Simulation summary

PBEsol gives In₄CaSrO₈ (F-43m) a calculated band gap of 1.96 eV.
r2SCAN gives CoAuSe₂ (P6₃/mmc) (keeping the AuCoS₂ lattice) a calculated band gap of 0.00 eV.
HSE06 predicts that rock-salt ScSe (ε_biax = +1.5% in the (110) plane) has a calculated band gap of 0.00 eV.
r²SCAN+D3(BJ) predicts that Sb2Se2Te (R-3m) (-3% uniaxial strain along [11-20]) has a calculated band gap of 0.46 eV.
r2SCAN gives ScKO₂ (P4/nmm) a calculated band gap of 4.26 eV.
r²SCAN+rVV10+SOC predicts that Pb₅S₂Se₃ (Immm) (remark: doubtful: the gap is so narrow that the bands may be crossed or inverted) has a calculated band gap of 0.11 eV.
B3PW91 gives Ba₂TlKBr₆ (R3) a calculated band gap of 5.72 eV.
PBEsol+D3(BJ)+SOC predicts that Zn₃LaSi (I4mm) has a calculated band gap of 0.00 eV.
PBEsol gives Pt₂Sc₃Mg₃ (P-62m) a calculated band gap of 0.00 eV.
HISS gives Zn₃BeSe₃Te (Pmm2) a calculated band gap of 2.76 eV.
HSE06 gives GaAlCuS₃Br (Cm) (shear strain of +3% between the [001] and [010] directions) a calculated band gap of 2.47 eV.
optB88-vdW gives VIr3 (Pm-3m) (-1.5% uniaxial strain along [001]) a calculated band gap of 0.00 eV.
r²SCAN+SOC gives AgCo₂Y (P4/mmm) (keeping the ScCo₂Ag lattice) a calculated band gap of 0.00 eV.
HSE03 predicts that Ni₄PtZr (F-43m) (pressurized to 5 GPa) has a calculated band gap of 0.00 eV.
mTASK gives Al3As2Sb (I-4m2) (+2.25% biaxial strain in the (110) plane) a calculated band gap of 2.09 eV.
HISS gives GaBaN (P4/nmm) a calculated band gap of 0.00 eV.
HSE06 predicts that Cd₄SO₃ (Cm) has a calculated band gap of 0.82 eV.
Experimentally, unstrained LaFe2Ge2 (I4/mmm) has a band gap of 0 eV (a metal, no gap). PBEsol predicts that LaFe2Ge2 (I4/mmm) (-0.8% uniaxial strain along [100]) has a calculated band gap of 0.00 eV.
Measurements on AgInO2 (R-3m) find a band gap of 2.0 eV. HSE06 predicts that delafossite AgInO2 (R-3m) has a calculated band gap of 1.62 eV.
HSE06 gives dolomite MgCaC₂O₆ (uniaxial ε_[0001] = +1.5%, ε_⊥ = 0) a calculated band gap of 7.15 eV.
Measurements on ZnO (phase not stated) find a band gap of 3.2 eV (near room temperature). HSE06 gives rock-salt ZnO a calculated band gap of 2.74 eV.
HSE06 gives CuFr₅O₂Se (P4/mmm) (keeping the Fr₅CuO₂Po lattice) a calculated band gap of 1.43 eV.
HSE06 gives Cs₂SeBr₆ (Fm-3m) a calculated band gap of 2.63 eV.
TASK gives Ga3Al2N3P2 (R3m) (on the lattice of Ga3Al2N3As2) a calculated band gap of 0.00 eV.